Computed values

Calculations on B1 N4 Sc3 (P3m1) with LAK yield an average volume per atom of 13.0 Å³/atom.

With DFT (PBEsol), we obtain for As1 B1 In1 Sb1 (Pmm2) (remark: without LO-TO splitting) a maximum zone-center phonon frequency (no LO-TO splitting) of 619 cm-1.

With r2SCAN meta-GGA, we obtain for Al1 N4 Sc1 Y2 (P2/m) (external pressure of 6 GPa) a calculated band gap of 0.59 eV.

Calculations on Al3 In2 N6 Sc1 (P3m1) with DFT (PBEsol) yield an E_f of -0.93 eV per atom.

Calculations on a nanosheet of Ge1 Se1 (+3% in-plane biaxial strain) with DFT (PBEsol) yield a conduction band minimum below the vacuum level of 3.72 eV.

With DFT-LDA, we obtain for Nb1 P3 Ta2 (Ima2) a mass per unit volume of 8.808 g cm⁻³, a mean distance to the closest neighbouring atom of 2.403 Å, a cell parameter a of 6.388 Å, a lattice parameter b of 10.58 Å, a unit-cell edge length c of 6.112 Å and an average P-site bond length (5 nearest neighbors) of 2.455 Å.

With DFT (PBE), we obtain for Cd1 In2 Se4 (I-42m) (external pressure of 4.5 GPa) a cell parameter a of 5.706 Å, a unit-cell edge length c of 11.44 Å, a mass per unit volume of 5.867 g cm⁻³, a mean distance to the closest neighbouring atom of 2.603 Å, a d_min(In–first shell) of 2.597 Å and a longest In–X distance (X = first-shell neighbor) of 2.597 Å. In experiments on Cd1 In2 Se4 (tetragonal pseudocubic, P-42m) at ambient pressure, the density is 5.54 g/cm³.

Calculations on InGaN2 (Cm) with RPBE yield a calculated band gap of 0.42 eV. In experiments on In0.5Ga0.5N (alloy, wurtzite, P63mc), the band gap is 1.75 eV (film, 295 K, optical absorption).